{"compound": "Pt₆Co₅Mo", "space_group": "Immm", "system": "6 GPa", "method": "GGA-PBEsol", "a [Å]": 3.740, "lattice parameter b [Å]": 7.374, "c lattice constant [Å]": 11.24, "ρ_calc [g/cm³]": 16.72, "average nearest-neighbor distance [Å]": 2.607, "shortest Mo–neighbor distance in the first coordination shell [Å]": 2.614}
{"compound": "Sn2Si4C5Ge", "space_group": "Pmm2", "system": "at 15 GPa", "method": "r²SCAN", "a [Å]": 3.220, "lattice parameter b [Å]": 10.05, "c lattice constant [Å]": 4.603, "ρ_calc [g/cm³]": 5.378, "average nearest-neighbor distance [Å]": 1.946, "shortest Ge–neighbor distance in the first coordination shell [Å]": 2.216}
{"compound": "Ba₂HgSbBi", "space_group": "Cmc2₁", "method": "r²SCAN", "a [Å]": 4.987, "lattice parameter b [Å]": 18.70, "c lattice constant [Å]": 8.397, "ρ_calc [g/cm³]": 6.838, "average nearest-neighbor distance [Å]": 3.215, "shortest Ba–neighbor distance in the first coordination shell [Å]": 3.455}
{"compound": "Mo₃S₂Te₄", "space_group": "P3m1", "method": "r2SCAN+D3(BJ)", "a [Å]": 3.401, "c lattice constant [Å]": 20.94, "ρ_calc [g/cm³]": 6.827, "average nearest-neighbor distance [Å]": 2.619, "shortest Te–neighbor distance in the first coordination shell [Å]": 2.697, "distance from Te to its farthest first-shell neighbor [Å]": 2.697}
{"compound": "Zr5TaGe4", "space_group": "P4/m", "system": "+2% biaxial strain in the (001) plane", "method": "r²SCAN", "a [Å]": 7.225, "c lattice constant [Å]": 3.701, "ρ_calc [g/cm³]": 7.972, "average nearest-neighbor distance [Å]": 2.730, "shortest Zr–neighbor distance in the first coordination shell [Å]": 2.745, "distance from Zr to its farthest first-shell neighbor [Å]": 2.905}
{"compound": "Fe3Ge2", "space_group": "R-3m", "system": "spins parallel", "method": "GGA-PBEsol", "a [Å]": 4.939, "c lattice constant [Å]": 18.38, "ρ_calc [g/cm³]": 8.028, "average nearest-neighbor distance [Å]": 2.436}
{"compound": "W₃TaSSe₇", "space_group": "P3m1", "system": "-1.5% strain applied along the [112̄0] axis", "method": "r2SCAN+D3(BJ)", "a [Å]": 3.317, "c lattice constant [Å]": 25.90, "ρ_calc [g/cm³]": 8.949, "average nearest-neighbor distance [Å]": 2.517, "shortest Ta–neighbor distance in the first coordination shell [Å]": 2.556, "distance from Ta to its farthest first-shell neighbor [Å]": 2.570}
{"compound": "Ag₄TeO₄S", "space_group": "P2₁3", "system": "20 GPa", "observed": "Ag4TeO4S (P213) at ambient pressure: a = 8.626 Å (powder X-ray diffraction)", "method": "r²SCAN", "a [Å]": 8.153, "ρ_calc [g/cm³]": 8.030, "average nearest-neighbor distance [Å]": 1.951, "shortest O–neighbor distance in the first coordination shell [Å]": 1.449, "distance from O to its farthest first-shell neighbor [Å]": 1.471, "volume strain ε_V [%]": -18.61}